First-principles data

1. (11-20)-oriented LiBeAs surface (P6₃mc), 7.7 Å slab: DFT (r2SCAN) E_surf 0.83 J/m^2
2. In₈As₇Sb (R3), As_In× defect (site 2 of 4), 32-atom supercell: DFT (r2SCAN) average outward relaxation of the first-neighbor shell around the defect -0.104 angstrom, maximum host-atom displacement 0.407 angstrom
3. ZrPtPd₂ (P4/mmm), Ti_Zr defect, site fraction 1/8: DFT (r2SCAN) (remark: doubtful: the average over energy may be far from the value at the Fermi level itself, and can even change the other way) electronic DOS in a window of about ±0.4 eV centered on the Fermi energy 0.458 states/eV per atom
4. keatite (silica), Al_Si defect (site 1 of 2), site fraction 1/12: DFT (r2SCAN) net spin magnetization integrated over the cell 1 Bohr magnetons, maximum local spin moment 0.149 Bohr magnetons
5. (10-10)-oriented Ba₂In₆Sn surface (P-3m1), 11.7 Å slab: hybrid DFT (HSE06) (remark: doubtful: it includes the strain energy of another functional's geometry) E_surf 0.43 J/m^2
6. CuAu-type NbIr, Zr_Nb defect, site fraction 1/16: hybrid DFT (HSE06) energy of substitution -0.44 eV
7. Ga2PSb (C2/m), (010) surface, 5.5 Å film: hybrid DFT (HSE06) (remark: doubtful) electronic DOS in a window of about ±0.2 eV centered on the Fermi energy 0.451 states/eV per atom
8. Y₄CoNi₃Sn₂ (Cm): DFT-PBEsol cell volume per atom 19.5 Å3/atom
9. CsPbCl2Br (Cmmm): hybrid DFT (HSE06) calculated largest energy gap near the Fermi level 2.716 eV, calculated ε(lowest unoccupied) − ε(highest occupied) 2.716 eV [experimental value: CsPbCl2Br (alloy, Pnma): band gap = 2.88 eV]
10. Bi₂In₂Sb₂Te₉ (Cm), ultrathin sheet, 2-layer: DFT (r2SCAN) calculated direct gap Eg,dir 0.373 eV
11. MoCo₃Si₂Ge₂ (P1): LAK electronic DOS in a window of about ±0.4 eV centered on the Fermi energy 0.687 states/eV per atom
12. (001)-oriented TaNi surface (P4/nmm), 17.3 Å slab: optB86b-vdW electronic DOS in a window of about ±0.2 eV centered on the Fermi energy 0.756 states/eV per atom
13. HfTaS2Te2 (P3m1), neutral Ta-on-Te antisite (next to 3 Ta), 24-atom cell, from the pure elements: MACE-MPA-0 (machine-learned potential) (remark: doubtful: it includes the strain energy of another functional's geometry) formation energy E_f 3.20 eV
14. (11-20)-oriented Ga₄BAs₃Sb₂ surface (R3m), 4.0 Å slab: DFT-PBEsol ionization potential 5.08 eV
15. cadmium gallate (CdGa₂O₄) (P-42m), Hᵢ× defect, 28-atom cell, μi = μi(pure element): MACE-MPA-0 (machine-learned potential) formation energy E_f -0.35 eV
16. NpSi₃ (P4/mmm), Hf_Np defect, site fraction 1/8: SevenNet-l3i5 (machine-learned potential) energy of substitution 0.30 eV